Calculated properties

Task: estimate the r2SCAN+SOC result for the (100) surface of HfZrCu [I4mm] (4.7 Å film).
Answer: density of states within about 0.2 eV of the Fermi energy 1.265 states/eV per atom

Task: estimate the DFT (PBEsol) result for orthorhombic nickel monogermanide [Pnma, No. 62].
Answer: density of states within about 0.2 eV of the Fermi energy 0.299 states/eV per atom

Task: estimate the r2SCAN+rVV10 result for a (111)-oriented slab of Fe3Ga (~8 Å thick, outermost Fe replaced by Ni).
Answer: density of states within about 0.2 eV of the Fermi energy 0.487 states/eV per atom, spin polarization P close to the Fermi level -26.24 % and maximum local spin moment 2.808 μB

Task: estimate the DFT (PBEsol) result for a (11-20) slab of Bh-ordered CoPt (t_film = 8.0 Å).
Answer: density of states within about 0.2 eV of the Fermi energy 1.337 states/eV per atom, spin polarization P close to the Fermi level -74.40 % and maximum local spin moment 2.036 μB

Task: estimate the DFT (PBEsol) result for HfTaN2 [P-6m2, No. 187].
Answer: density of states within about 0.2 eV of the Fermi energy 0.321 states/eV per atom and mean Fermi velocity ⟨v_F⟩ 4.974 10⁵ m/s

Q: What does DFT (PBEsol) give for a (110) slab of rock-salt titanium(IV) carbide (t_film = 15.3 Å)?
A: The density of states within about 0.2 eV of the Fermi energy is 0.335 states/eV per atom.

Task: estimate the PBE+U result for a (11-20) slab of CuZnO2 [P3m1, No. 156] (t_film = 4.8 Å).
Answer: density of states within about 0.2 eV of the Fermi energy 0.636 states/eV per atom

Task: estimate the DFT (PBE) result for Nb3NiZn [I4mm, No. 107].
Answer: density of states within about 0.2 eV of the Fermi energy 0.699 states/eV per atom, Voigt–Reuss–Hill shear modulus 53.59 GPa, E_Hill 144.7 GPa, elastic stiffness coefficient c11 220.8 GPa, elastic stiffness coefficient c12 138.6 GPa and elastic stiffness coefficient c13 118.8 GPa

Experimentally, MnAlGe (P4/nmm) has an ordered moment of 1.4 μB (powder, for Mn, neutron diffraction).
Q: What does DFT (PBE) give for Cu2Sb-type manganese aluminum germanide?
A: The density of states within about 0.2 eV of the Fermi energy is 0.504 states/eV per atom, the spin polarization P close to the Fermi level is -39.92 % and the maximum local spin moment is 1.793 μB.

Q: What does DFT (PBE) give for the (111) surface of L12 ScIr3 [Pm-3m] (4.5 Å film)?
A: The density of states within about 0.2 eV of the Fermi energy is 1.052 states/eV per atom.

Task: estimate the rSCAN result for the (0001) surface of Pt2Si3 [P63/mmc] (6.1 Å film) (remark: doubtful).
Answer: density of states within about 0.2 eV of the Fermi energy 0.337 states/eV per atom

Task: estimate the DFT-LDA result for a (11-20) slab of gray antimony (Sb) (t_film = 4.4 Å).
Answer: density of states within about 0.2 eV of the Fermi energy 0.302 states/eV per atom

Q: What does revPBE give for a (100) slab of lithium iron arsenide (LiFeAs) [P4/nmm, No. 129] (t_film = 5.7 Å)?
A: The density of states within about 0.2 eV of the Fermi energy is 0.849 states/eV per atom, the spin polarization P close to the Fermi level is -29.94 % and the maximum local spin moment is 2.091 μB.

Q: What does WC give for a (111)-oriented slab of metallic silver (Ag) (~9 Å thick, outermost Ag replaced by Fe)?
A: The density of states within about 0.2 eV of the Fermi energy is 1.310 states/eV per atom, the spin polarization P close to the Fermi level is -75.92 % and the maximum local spin moment is 3.055 μB.

Task: estimate the DFT (PBEsol) result for a (110) slab of Ti2MoAl [Fm-3m, No. 225] (t_film = 4.4 Å).
Answer: density of states within about 0.2 eV of the Fermi energy 1.584 states/eV per atom

Task: estimate the rev-vdW-DF2 result for a sheet of H2CoO2 [P-3m1] (1 layer).
Answer: density of states within about 0.2 eV of the Fermi energy 0.857 states/eV per atom, spin polarization P close to the Fermi level -99.54 % and maximum local spin moment 2.606 μB